Experimentally, Sr3SiO (Pnma) has an optical gap of 0.84 eV (from a Tauc plot for a direct gap, at room temperature, by diffuse reflectance, on a pressed powder).
Q: What does hybrid DFT (HSE06) give for Sr3SiO in #62?
A: The calculated smallest valence-to-conduction band gap at the same k-point is 0.841 eV.

Task: estimate the DD-RSH-CAM result for Cs4BiAsO5 in #8.
Answer: calculated smallest valence-to-conduction band gap at the same k-point 4.957 eV and median optical transition energy 11.11 eV

Q: What does evGW0@r2SCAN give for MgGaF5 in #15 ((100) biaxial strain, ε = -1.2%)?
A: The calculated smallest valence-to-conduction band gap at the same k-point is 10.66 eV.

Task: estimate the HSE06+D3(BJ) result for C2N4O4S3 in #15.
Answer: calculated smallest valence-to-conduction band gap at the same k-point 2.640 eV

Q: What does revM11 give for Rb2Al2As2O in #12?
A: The calculated smallest valence-to-conduction band gap at the same k-point is 6.716 eV and the median optical transition energy is 10.50 eV.

Task: estimate the HISS+SOC result for GaBNP in #35.
Answer: calculated smallest valence-to-conduction band gap at the same k-point 2.406 eV

Q: What does optB88-vdW give for BaBi2Ga2O7 in #155 (in the BaBi2Al2O7 lattice)?
A: The calculated smallest valence-to-conduction band gap at the same k-point is 3.294 eV.

Q: What does SCC-DFTB+LJ (tight binding) give for C18H12N4 in #2 (P = 1 GPa)?
A: The calculated smallest valence-to-conduction band gap at the same k-point is 1.980 eV.

Task: estimate the hybrid DFT (HSE06) result for y-Y2Si2O7 ((001) biaxial strain, ε = -2%).
Answer: calculated smallest valence-to-conduction band gap at the same k-point 7.205 eV

Q: What does B3LYP give for Sr2AuZn2Sb3 in #194 (P = 0.5 GPa) (remark: doubtful)?
A: The calculated smallest valence-to-conduction band gap at the same k-point is 0.177 eV.

Task: estimate the hybrid DFT (HSE06) result for ScCsTe2O8 in #164 (in the ScCsSe2O8 lattice).
Answer: calculated smallest valence-to-conduction band gap at the same k-point 4.864 eV

When unstrained InGaP2 (alloy, F-43m) is measured, the band gap is 1.9 eV (295 K).
Q: What does hybrid DFT (HSE06) give for InGaP2 in #156 (+3% biaxial strain in (0001), no Poisson relaxation)?
A: The calculated smallest valence-to-conduction band gap at the same k-point is 1.055 eV and the directionally averaged hole effective mass (harmonic mean) is 0.240 m₀.

Task: estimate the B1WC result for CaTiIrAl in #216.
Answer: calculated smallest valence-to-conduction band gap at the same k-point 1.848 eV, modulus of rigidity (Hill average) 56.44 GPa, aggregate Young's modulus Y (VRH) 149.2 GPa, second-order elastic constant C11 213.5 GPa, second-order elastic constant C12 101.9 GPa and second-order elastic constant C44 56.86 GPa

Q: What does DFT (r2SCAN) give for La2CdPtO6 in R-3?
A: The calculated smallest valence-to-conduction band gap at the same k-point is 2.181 eV.

Q: What does M06-SX give for Si4H8N2S2 in #15?
A: The calculated smallest valence-to-conduction band gap at the same k-point is 5.144 eV.

Q: What does vdW-DF3-opt1 give for HfSeTe in #24?
A: The calculated smallest valence-to-conduction band gap at the same k-point is 1.538 eV.

Q: What does HSE06+D3 give for Ga2TeS in R3m (-3% uniaxial strain along [1-100])?
A: The calculated smallest valence-to-conduction band gap at the same k-point is 1.238 eV, the strain energy is 6.379 meV/atom and the longitudinal stress in uniaxial tension (+) or compression (−) is -2.525 GPa.

Q: What does mBJ give for KBe2F5 in #5?
A: The calculated smallest valence-to-conduction band gap at the same k-point is 12.38 eV.

Q: What does WC give for HfZr2Pt4Sb4 in I-42m?
A: The calculated smallest valence-to-conduction band gap at the same k-point is 1.453 eV.

Task: estimate the r2SCANh result for CaHfPb2O6 in #99.
Answer: calculated smallest valence-to-conduction band gap at the same k-point 2.951 eV

Task: estimate the DFT (r2SCAN) result for SrCaFeN2 in #12.
Answer: calculated smallest valence-to-conduction band gap at the same k-point 1.317 eV

Task: estimate the GW (G0W0 from r2SCAN) result for SrAl2ZrO6 in #155 (in the BaAl2ZrO6 lattice).
Answer: calculated smallest valence-to-conduction band gap at the same k-point 5.335 eV

Task: estimate the hybrid DFT (HSE06) result for MgLa2SiS6 in #148.
Answer: calculated smallest valence-to-conduction band gap at the same k-point 2.203 eV

Q: What does hybrid DFT (HSE06) give for PtSCl2 in #2 ((100) biaxial strain, ε = -2.4%)?
A: The calculated smallest valence-to-conduction band gap at the same k-point is 2.950 eV.

Task: estimate the rev-vdW-DF2 result for Hg2SO4 in #13 ((001) biaxial strain, ε = +2.4%).
Answer: calculated smallest valence-to-conduction band gap at the same k-point 2.330 eV

In the lab, CdSiO3 (P21/c) shows a band gap of 5.1 eV (powder, 10 K, synchrotron UV-VUV luminescence excitation edge).
Q: What does B1WC give for CdSiO3 in #148?
A: The calculated smallest valence-to-conduction band gap at the same k-point is 4.047 eV.

Q: What does hybrid DFT (HSE06) give for FePSe in #14 (-0.75% uniaxial deformation along [001])?
A: The calculated smallest valence-to-conduction band gap at the same k-point is 1.410 eV, the directionally averaged hole effective mass (harmonic mean) is 1.288 m₀, the strain energy is 0.959 meV/atom and the longitudinal stress in uniaxial tension (+) or compression (−) is -2.800 GPa.

Task: estimate the hybrid DFT (HSE06) result for KMg4Bi3 in #166.
Answer: calculated smallest valence-to-conduction band gap at the same k-point 0.472 eV and directionally averaged hole effective mass (harmonic mean) 0.144 m₀

Q: What does r2SCAN+D3(BJ) give for C6H2Cl2O4 in P21/c (+1% biaxial strain in the (001) plane)?
A: The calculated smallest valence-to-conduction band gap at the same k-point is 1.194 eV.

Experiment gives SnSe2 (CdI2 type, P-3m1) at ambient pressure a smallest direct gap of 1.62 eV (single crystal, 300 K, forbidden direct transitions, optical absorption edge).
Task: estimate the HSE06+D3(BJ) result for 18R-SnSe2 (P = 2 GPa).
Answer: calculated smallest valence-to-conduction band gap at the same k-point 1.485 eV

Q: What does HSE06+D3 give for C2H4S2 in Pna21 (+2.25% shear strain between [010] and [100]) (remark: doubtful: the cell may not be fully relaxed)?
A: The calculated smallest valence-to-conduction band gap at the same k-point is 3.300 eV and the strain energy is 0.047 meV/atom.

Q: What does r2SCAN+rVV10 give for RbCuC2 in #131?
A: The calculated smallest valence-to-conduction band gap at the same k-point is 1.954 eV.